| formula | space group | system | method | remark | result | experimental value |
|---|---|---|---|---|---|---|
| CaIn2PbBr6 | R3 | neutral V_{Br} defect (site 1 of 2), 30-atom cell | rVV10 | - | calculated width of the largest electronic gap close to EF 1.788 eV; calculated HOMO-LUMO gap 0.338 eV | - |
| SbTeI | C2/m | neutral Sb-on-I antisite, 36-atom cell | B3LYP | - | calculated width of the largest electronic gap close to EF 1.322 eV; calculated HOMO-LUMO gap 1.322 eV | undoped SbTeI (phase not stated): optical gap = 1.28 eV (in the basal plane, light polarised E perpendicular to c) |
| BaCu2O2 | I41/amd | Ti substituting for Ba, 25% Ti | DFT (LDA) | - | calculated width of the largest electronic gap close to EF 0.347 eV; calculated HOMO-LUMO gap 0.000 eV | - |
| Mg2CdZn4O7 | Cm | neutral Cd_{i} defect, 28-atom cell | hybrid DFT (HSE06) | - | calculated width of the largest electronic gap close to EF 2.261 eV; calculated HOMO-LUMO gap 2.261 eV | - |
| Sr2SnO4 | P42/ncm | K_{Sr} defect, 1 in 8 | HSEsol | - | calculated width of the largest electronic gap close to EF 3.978 eV; calculated HOMO-LUMO gap 0.032 eV; net μ_spin per cell 1 μB; largest atomic spin magnetic moment 0.359 μB | undoped Sr2SnO4 (Cmce): optical gap = 4.6 eV (roughly, at an unstated temperature, by optical absorption) |
| Ca3Al3Si2SbO14 | P321 | - | hybrid DFT (HSE06) | - | calculated width of the largest electronic gap close to EF 6.041 eV; calculated HOMO-LUMO gap 6.041 eV | - |
| CaPS3 | - | sheet | HISS | - | calculated width of the largest electronic gap close to EF 4.486 eV; calculated HOMO-LUMO gap 4.486 eV | - |
| orthorhombic InVO4 | - | - | B3LYP | - | calculated width of the largest electronic gap close to EF 4.958 eV; calculated HOMO-LUMO gap 4.958 eV | - |
| BaSrMnO4 | I4mm | In_{Mn} defect, 1 in 4 | DD-RSH-CAM | - | calculated width of the largest electronic gap close to EF 2.032 eV; net μ_spin per cell 2 μB; largest atomic spin magnetic moment 3.023 μB | - |
| BaMgAsH | P4/nmm | - | hybrid DFT (HSE06) | - | calculated width of the largest electronic gap close to EF 2.016 eV; calculated HOMO-LUMO gap 2.016 eV | - |
| TlMnAlF6 | P312 | neutral Al_{i} defect, 27-atom cell | hybrid DFT (HSE06) | - | calculated width of the largest electronic gap close to EF 1.595 eV; calculated HOMO-LUMO gap 1.547 eV; net μ_spin per cell 14 μB; largest atomic spin magnetic moment 4.446 μB | - |
| PtSe2 | - | two-dimensional crystal | DFT (r2SCAN) | - | calculated width of the largest electronic gap close to EF 1.593 eV; calculated HOMO-LUMO gap 1.593 eV | - |
| Mg2AgInS4 | Cm | neutral V_{Mg} defect (site 2 of 2), 32-atom cell | DFT (r2SCAN) | doubtful: the moment doesn't fit the electron count, so bands are partly filled on this k-mesh | calculated width of the largest electronic gap close to EF 0.946 eV; calculated HOMO-LUMO gap 0.000 eV | - |
| MnTeMoO6 | - | S_{O} defect (3-fold site) in a sheet, 1 in 24 | HSE03 | not the ground state | calculated width of the largest electronic gap close to EF 1.939 eV; calculated HOMO-LUMO gap 1.939 eV; net μ_spin per cell 20 μB; largest atomic spin magnetic moment 4.387 μB | - |
| Cd3Hg3S5Te | Cm | neutral V_{S} defect (site 3 of 3), 36-atom cell | hybrid DFT (HSE06) | - | calculated width of the largest electronic gap close to EF 1.662 eV; calculated HOMO-LUMO gap 1.662 eV | - |
| Cd3Sn3WO12 | R3 | - | optB86b-vdW | - | calculated width of the largest electronic gap close to EF 1.521 eV; calculated HOMO-LUMO gap 1.521 eV | - |
| BaIn2O4 | Fd-3m | neutral V_{Ba} defect, 28-atom cell | hybrid DFT (HSE06) | doubtful | calculated width of the largest electronic gap close to EF 1.470 eV | undoped BaIn2O4 (monoclinic, P21/c): band gap = 2.8 eV (powder, diffuse reflectance) |
| Ba2Mg2Sb2O | P63/mmc | - | M06-2X | - | calculated width of the largest electronic gap close to EF 3.313 eV; calculated HOMO-LUMO gap 3.313 eV | - |
| CsRbPtC2 | P3m1 | neutral Cs vacancy, 30-atom cell | DSH | - | calculated width of the largest electronic gap close to EF 1.873 eV; net μ_spin per cell 1 μB; largest atomic spin magnetic moment 0.109 μB | - |
| ordered Sc0.8In0.2N | R-3m | neutral V_{Sc} defect (site 2 of 2), 30-atom cell | DFT (r2SCAN) | doubtful: the moment doesn't fit the electron count, so bands are partly filled on this k-mesh | calculated width of the largest electronic gap close to EF 1.093 eV; calculated HOMO-LUMO gap 0.000 eV | - |
| SnPt4S10 | P-1 | Fe_{Pt} defect (site 2 of 2), 1 in 8 | hybrid DFT (HSE06) | - | calculated width of the largest electronic gap close to EF 0.944 eV; calculated HOMO-LUMO gap 0.944 eV; net μ_spin per cell 2 μB; largest atomic spin magnetic moment 2.556 μB | - |
| ZnIn2Se4 | P-42m | neutral Zn-on-In antisite, 28-atom cell | hybrid DFT (HSE06) | - | calculated width of the largest electronic gap close to EF 1.742 eV; calculated HOMO-LUMO gap 0.000 eV | undoped ZnIn2Se4 (phase not stated): band gap = 1.82 eV (single crystal, photoelectric measurements) |
| BeP2 | C2/c | Sb_{P} defect (site 2 of 5), 3.12% Sb | DFT-PBEsol | - | calculated width of the largest electronic gap close to EF 0.667 eV; calculated HOMO-LUMO gap 0.667 eV | - |
| rhombohedral ScF3 | R-3c | neutral V_{F} defect, 32-atom cell | DFT-PBEsol | - | calculated width of the largest electronic gap close to EF 5.411 eV; calculated HOMO-LUMO gap 0.389 eV | - |
| Pt2CuS4 | P2/m | Ag substituting for Cu, 25% Ag | HSEsol | doubtful: differences from other cells or methods may come from unequal k-meshes, smearings or other settings | calculated width of the largest electronic gap close to EF 0.967 eV; calculated HOMO-LUMO gap 0.967 eV | - |
| MgSnO2 | Fmm2 | - | DFT-PBEsol | - | calculated width of the largest electronic gap close to EF 2.439 eV; calculated HOMO-LUMO gap 2.439 eV | - |
| monoclinic InTaO4 | - | - | DFT (LDA) | - | calculated width of the largest electronic gap close to EF 3.458 eV; calculated HOMO-LUMO gap 3.458 eV | - |
| Ba5SnS6 | C2/m | neutral Ar interstitial, 36-atom cell | DFT-PBEsol | - | calculated width of the largest electronic gap close to EF 1.564 eV; calculated HOMO-LUMO gap 1.564 eV | - |
| hexagonal Ga2S3 | - | Au_{Ga} defect (site 1 of 2), 1 in 12 | rVV10 | - | calculated width of the largest electronic gap close to EF 1.188 eV; calculated HOMO-LUMO gap 1.188 eV | undoped Ga2S3 (Cc): band gap = 3.4 eV |
| MgTe | F-43m | As substituting for Te, 1 in 16 | DFT-PBEsol | - | calculated width of the largest electronic gap close to EF 2.233 eV; calculated HOMO-LUMO gap 0.000 eV | undoped MgTe (F-43m): band gap = 3.6 eV |
| SrHgAs2O7 | P-1 | S_{O} defect (site 3 of 7), 3.57% S | DFT-PBEsol | - | calculated width of the largest electronic gap close to EF 1.258 eV; calculated HOMO-LUMO gap 1.258 eV | - |
| ordered In0.5Al0.5P | P-4m2 | neutral P_{In} defect, 32-atom cell | DFT-PBEsol | - | calculated width of the largest electronic gap close to EF 0.505 eV; calculated HOMO-LUMO gap 0.185 eV | In0.5Al0.5P (alloy, F-43m): smallest direct gap = 2.69 eV (film, 5 K) |